| Crystal | Symmetry | System | Method | Remark | Volume [Å³/atom] | experimental value |
|---|---|---|---|---|---|---|
| PICl₆ | P-42₁m | under 4 GPa pressure | HSE06+D3 | - | 25.4 | - |
| Zn₂Si₂PSb₂As | P1 | ordered P1 structure with 50% unlike-atom pairs | HSE | - | 23.7 | - |
| Mo2Co3 | R-3m | - | EAM (force field) | - | 13.3 | - |
| Lu₂FeO₄ | I4/mmm | - | SevenNet-l3i5 (machine-learned potential) | - | 12.4 | - |
| Pb₄Se₃Te | P2/c | - | r²SCAN | - | 30.8 | - |
| Mg2Ni2Si3 | C2/m | at 4 GPa | GAM | - | 12.9 | - |
| Ne | Im-3m | - | r2SCAN+D3(BJ) | doubtful: two programs disagree under rVV10 | 17.7 | - |
| Cu3Au-type VPt₃ | - | under 1.5 GPa pressure | GGA-PBEsol | - | 14.4 | VPt3 (Pm-3m) at ambient pressure: volume = 14.49 Å³/atom (diffraction) |
| ScCo₂Ga₄ | I4/mmm | under 8 GPa pressure | PET-OMat-S (machine-learned potential) | - | 13.7 | - |
| Sr₂NiO₃Cl | P4/nmm | - | HSE | - | 15.6 | - |
| MoWCo₄Ni₂ | Cmmm | -2.4% (010) biaxial strain | MACE-MPA-0 (machine-learned potential) | - | 11.4 | - |
| barium iron tantalate | P4/mmm | +1.6% (001) biaxial strain | PET-OMat-S (machine-learned potential) | not the ground state | 14.1 | - |
| Ag₅F₄Cl | I4/m | - | PET-MAD-S 1.6 (machine-learned potential) | - | 15.8 | - |
| AuCu₂GaS₄ | P1 | - | r²SCAN | - | 19.1 | - |
| C16H24B2P2 | P-1 | - | CHGNet 0.3.0+D3(BJ) (machine-learned potential) | - | 9.0 | volume = 9.55 Å³/atom (99 K, diffraction) |
| Ti₃Mo | Cmcm | - | r²SCAN | - | 16.5 | - |
| MgGa₂SnO₆ | P-3m1 | - | MACE-MPA-0+D3(BJ) (machine-learned potential) | - | 12.2 | - |
| Ni₂InCuSn₄ | P-3m1 | - | SevenNet-l3i5 (machine-learned potential) | - | 20.3 | - |
| Sn₃As₄ | P-43m | - | MS2 | - | 27.3 | - |
| CrVO4-type PVO4 | Cmcm | spins parallel | PBEsol+U | - | 10.9 | PVO4 (Cmcm): volume = 10.65 Å³/atom (diffraction) |
| body-centered cubic vanadium | - | -2% (111) biaxial strain | DFT-LDA | - | 12.5 | unstrained V (Im-3m): volume = 13.83 Å³/atom (298 K, diffraction) |
| Ru6Ga5P | Immm | - | GGA-PBEsol | - | 13.1 | - |
| 3C-silver | - | -0.75% (111) biaxial strain | MACE-MPA-0 (machine-learned potential) | - | 17.9 | unstrained Ag (Fm-3m): volume = 16.87 Å³/atom (diffraction) |
| ZrPtNi₃Pd | Cm | ordered Cm structure with 42% unlike-atom pairs | PET-OMat-S (machine-learned potential) | - | 13.9 | - |
| GeCl₂F₂ | Fdd2 | - | PBEsol+D3(BJ) | - | 22.1 | - |
| silver antimony sulfide | P4mm | - | MACE-MPA-0 (machine-learned potential) | - | 23.4 | AgSbS2 (C2/c): volume = 23.17 Å³/atom (diffraction) |
| molybdenum diphosphide | Cmc2₁ | under 6 GPa pressure | PET-OMat-S (machine-learned potential) | - | 14.3 | - |
| WVSSe₂Te | P3m1 | - | rev-vdW-DF2 | - | 20.6 | - |
| bismuth indate | Pcca | - | HSE | - | 15.9 | BiInO3 (Pna21): volume = 13.99 Å³/atom (diffraction) |
| In3AsS3 | Cm | - | GGA-PBEsol | - | 27.5 | - |
| AgNa₄Cl₅ | Immm | - | DFT-LDA | - | 20.1 | - |
| TiMnTe₄ | C2/m | +0.8% (100) biaxial strain | r2SCAN+rVV10 | - | 27.4 | - |